Simulation summary

| crystal | space group | case | functional | remark | IP [eV] | lab value |
|---|---|---|---|---|---|---|
| Na2Ni(SeO4)2·2H2O | P-1 | (001) slab, outermost layer O2H, subsurface H, from the bulk band edges | HSE | - | 8.3 | - |
| C3H10N2TeZn | Pbcm | (001) surface, ending in H over H and N, from the bulk band edges | HSE | - | 4.6 | - |
| Al3ScN4 | Cm | (11-1) slab, outermost layer Al2N2, subsurface ScAlN2, from the bulk band edges | r²SCAN | - | 6.5 | - |
| HfCa6O8 | Fm-3m | (100) slab, outermost layer Ca2HfO4, subsurface O, from the bulk band edges | HSE | - | 5.8 | - |
| PtSnO4 | I41md | (110) surface, ending in 2 O over PtSn, from the bulk band edges | HSE | - | 8.1 | - |
| BiBa2SbO6 | R-3 | (11-20) slab, outermost layer a half-occupied layer of O, subsurface O, from the bulk band edges | r²SCAN | - | 5.2 | - |
| Zn2HgTe3 | Cc | (010) slab, outermost layer HgZnTe2, subsurface Te, from the bulk band edges | HSE | - | 5.5 | - |
| LiBS2O8 | Pc | (010) surface, ending in half a plane of O over O, O, LiO, S, S, B, O, O, O, O, O, O, O, O, B, S, S, LiO, O, O, 2 O and O, from the bulk band edges | r²SCAN | - | 9.6 | - |
| Sc2CaS4 | Pnma | (001) slab, outermost layer S, subsurface CaS, from the bulk band edges | r²SCAN | - | 6.0 | - |
| orthorhombic BeSiN2 | Pna2_1 | (100) slab, outermost layer BeSiN2, subsurface BeSiN2, from the bulk band edges | r²SCAN | - | 6.9 | - |
| ScGdS3 | Pnma | (100) slab, outermost layer 2 S, subsurface Gd, from the bulk band edges | r²SCAN | - | 6.1 | - |
| CuBi2KS4 | Cmc2_1 | (130) slab, outermost layer Cu, subsurface K, from the bulk band edges | HSE | - | 4.8 | - |
| C7H5LaO7S | P-1 | (010) surface, ending in O over 2 H, from the bulk band edges | HSE | - | 7.2 | - |
| MoVFeO7 | P-1 | (101) slab, outermost layer O (out of FeO2), subsurface Mo, 2 O, O, FeO (out of FeO2) and 2 O, from the bulk band edges | r2SCAN+U | - | 8.8 | - |
| V2Ba3Se8 | R-3m | (10-11) slab, outermost layer a half-occupied layer of Ba, subsurface BaSe, from the bulk band edges | HSE | - | 4.5 | - |
| TaMg2N3 | Cmc2_1 | (110) slab, outermost layer N, subsurface MgTaN, from the bulk band edges | HSE | - | 4.9 | - |
| 2H beta-GaSe | - | (0001) slab, outermost layer Se, subsurface Ga, from the bulk band edges | HSE | - | 5.5 | GaSe (P-6m2): ionisation energy 5.4 eV (ultraviolet photoemission in ultrahigh vacuum) |
| HoHSe | P-6m2 | (11-22) slab, outermost layer HoHSe, subsurface HoHSe, from the bulk band edges | r²SCAN | 4f levels left out | 4.3 | - |
| Ga4CaO7 | C2/c | (100) slab, outermost layer a half-occupied layer of CaO, subsurface 2 O, from the bulk band edges | r²SCAN | - | 6.4 | - |
| Zn2Si2As3P | C2 | (11-1) slab, outermost layer ZnSiAsP, subsurface ZnAs, from the bulk band edges | r²SCAN | - | 5.3 | - |
| BiO2 | C2/c | (20-1) surface, ending in half a plane of Bi over 2 O, from the bulk band edges | HSE | - | 6.6 | - |
| Sr4Te3S | P2/c | (010) slab, outermost layer Sr2TeS, subsurface 2 Sr, from the bulk band edges | HSE | - | 4.6 | - |
| CdBeTe2 | Pmc21 | (100) surface, ending in CdTe over BeTe, from the bulk band edges | HSE | - | 5.2 | - |
| Dy2O6S | C2/c | (001) slab, outermost layer Dy, subsurface O, from the bulk band edges | HSE | 4f levels left out | 6.4 | - |